Calculated properties

According to DFT-HSE06, Ta3AlC2 [P63/mmc] (+1.5% uniaxial strain along [0001]) has a cell volume per atom of 13.2 Å³/atom. In the lab, unstrained Ta3AlC2 (P63/mmc) shows a volume of 13.18 Å³/atom (293 K, diffraction).